formula	symmetry	system	method	remark	result	experiment
yttrium phosphide (YP5)	P21/m, monoclinic	under uniaxial strain of +1.6% in the [010] direction, other dimensions fixed	DFT-PBEsol	without LO-TO splitting	highest phonon wavenumber at q = 0 (without LO–TO splitting) 486 cm^-1	-
intermetallic Zr2Ag2AlGa	P-6m2, hexagonal	-	mBEEF	doubtful: it includes the strain energy of another functional's geometry	ΔH_mix relative to ZrAgAl (P-6m2) and ZrAgGa (P-6m2) -1.238 meV atom⁻¹	-
intermetallic Hf2GaBi3	P-4m2, tetragonal	(001) biaxial strain, ε = -4.5%	DFT-r2SCAN	-	V/N 23 Å^3/atom	-
β-KrF2	-	-	BEEF-vdW	-	calculated minimum direct band gap 2.853 eV	-
VRh3	Pm-3m	-	DFT-r2SCAN	-	lattice parameter a 3.774 Å; mass per unit volume 11.11 g/cc; mean NN distance 2.668 Å; minimum distance from Rh to its nearest neighbors 2.668 Å; longest Rh–neighbour distance in the first coordination sphere 2.668 Å	a = 3.784 Å (diffraction)
Ta3Mo2WB6	C2	-	MS0	-	V/N 11 Å^3/atom	-
rock-salt SrO	Fm-3m, cubic	-	SCAN+rVV10	-	formation energy from the elements -3.1 eV per atom	formation enthalpy = -590.4 kJ/mol (298 K)
intermetallic SrCa2Ga4	Immm, orthorhombic	(001) in-plane biaxial strain of +3.6%, no out-of-plane cell relaxation	DFT-r2SCAN	doubtful: the k-mesh, or the interpolation on it, may be too coarse	minimum distance from Ga to its nearest neighbors 2.555 Å	-
Zn4S3Te	R3m, rhombohedral	-	DFT-r2SCAN	-	V/N 22 Å^3/atom	-
sodium lithium silver carbide (NaLi2Ag3C6)	R32, rhombohedral	-	DFT-HSE06	-	calculated band gap 2.8 eV	-
Sr2AlAsO6	Fm-3m, cubic	-1% uniaxial deformation along [111]	DFT-PBEsol	-	V/N 11 Å^3/atom	-
potassium nitride (KN3)	R-3m, rhombohedral	sheared by +2.25% between the [1-100] and [11-20] axes	DFT-r2SCAN	-	elastic strain energy 0.164 meV atom⁻¹; τ_shear 0.115 GPa	-
Ba2Mg4P2SbAs	I4mm, tetragonal	-	SevenNet-l3i5 (machine-learned potential)	-	frequency of the lowest Γ-point optical mode (negative values denote imaginary frequencies) 55.50 cm^-1	-
intermetallic Ti3Pt2Au	P4/mmm, tetragonal	-	DFT-HSE06	-	formation energy from the elements -0.7 eV per atom	-
lanthanum gallium aluminum germanide (La2GaAl2Ge)	Amm2, orthorhombic	-	HISS	-	V/N 24 Å^3/atom	-
cesium silver iodide (Cs2AgI)	P4/mmm, tetragonal	-	G0W0+BSE	-	binding energy E_bind of the lowest momentum-direct exciton 0.468 eV; first bright exciton energy E_X 2.464 eV	-